First-principles data

crystal & space group & case & experiment & functional & remark & result \\
\hline
scheelite-type zirconium orthosilicate & - & pressure: 15 GPa & ZrSiO4 (I41/a) at ambient pressure: highest zone-centre phonon 887 cm⁻¹ (298 K, Raman) & DFT (r2SCAN) & without LO-TO splitting & ω_max(Γ) 951 cm^-1 \\
CoIrGe2 & Pmn21 & +2% uniaxial strain along [010], other dimensions held & - & hybrid DFT (HSE06) & doubtful: it relaxed to a cell whose proportions differ from the given one's by over 8% & calculated bandgap 0.00 eV \\
tetragonal AgPdCuSn & I-4m2 & - & - & DFT (PBEsol) & - & elastic stiffness constant C13 125.0 GPa; elastic stiffness constant C33 163.5 GPa; elastic stiffness constant C44 45.98 GPa; directionally averaged bare plasma frequency 7.157 eV; unscreened plasma energy in the basal plane 6.964 eV; ħω_p,c 7.526 eV \\
monoclinic Bi2Sb2S2Te3Se & Cm & - & - & DFT-LDA & doubtful: it includes the strain energy of another functional's geometry & ΔE_mix vs. C2/m BiSbSTe2 and C2/m BiSbSSe2 10.71 meV atom⁻¹ \\